DFT results

Formula & Space group & Case & Theory & Remark & Result & experiment \\
\hline
Ta$_{2}$NbSb (tantalum niobium antimonide) & P4$_{2}$/mmc & neutral Nb vacancy (VNb), 32-atom supercell, elemental reference states & DFT-PBEsol & - & formation enthalpy 2.83 eV & - \\
Rb3K2AgSb2 & R-3m & - & MACE-MPA-0 (machine-learned potential) & without LO-TO splitting & highest-frequency Γ mode without LO–TO splitting 180 1/cm & - \\
GeSe$_{12}$Sn$_{5}$ & C2 & - & hybrid DFT (HSE06) & doubtful: it includes the strain energy of another functional's geometry & formation energy referenced to the Fdd2 phases of GeSe$_{2}$ and SnSe$_{2}$ 1.082 meV per atom & - \\
Au$_{4}$In$_{2}$SnSb (gold indium tin antimonide) & I4/mmm & (100) surface plane, d$_{slab}$ = 14.0 Å & DFT-PBEsol & doubtful & electronic density of states near the Fermi level (within about 0.2 eV) 0.473 states/eV per atom & - \\
intermetallic Ta$_{4}$Cr$_{9}$ & R$\bar{3}$m & neutral C interstitial defect (C$_{i}$), Cr-rich limit, 52-atom supercell & DFT-PBEsol & - & formation enthalpy 0.26 eV & - \\
NbVO$_{5}$ (niobium vanadium oxide) & P2$_{1}$/m & (010) surface plane, d$_{slab}$ = 5.5 Å & DFT (r2SCAN) & - & surface energy per unit area 0.57 J m-2 & - \\
INTh & P4/nmm & - & r2SCAN+D3(BJ) & - & unit cell dimension a 4.108 Å; lattice constant c 9.315 Å; crystal density 7.881 g/cc; ⟨d$_{NN}$⟩ 2.737 Å; mean interlayer distance 9.315 Å & a = 4.107, c = 9.242 Å \\
ScAl2P3 & P-6m2 & neutral Al-on-Sc antisite, 24-atom cell, from the pure elements & PET-OMat-S (machine-learned potential) & - & formation enthalpy 2.48 eV & - \\
2Ha-Se$_{2}$Ta & - & Ta-site Sr (SrTa), 1 of 8 replaced & rVV10 & doubtful: the cells may differ in a second way, such as a distortion that only some of them made, so their differences needn't come from the stated change & electronic density of states near the Fermi level (within about 0.4 eV) 0.638 states/eV per atom & - \\
SiGe & C2 & (100) surface, 7.9 Å film, hydrogen-capped & hybrid DFT (HSE06) & - & calculated direct gap E$_{g}$,dir 2.758 eV & - \\
GeHfO$_{8}$Sn$_{2}$ & Cm & neutral O vacancy (VO) (site 1 of 8), 36-atom supercell, elemental reference states & hybrid DFT (HSE06) & - & formation enthalpy 4.30 eV & - \\
intermetallic Ti$_{2}$NbMn$_{3}$ & P4/mmm & - & DFT (r2SCAN) & doubtful & electronic density of states near the Fermi level (within about 0.4 eV) 0.689 states/eV per atom; spin polarization ratio near the Fermi energy -49.14 %; largest local magnetic moment (spin contribution) 2.907 μB & - \\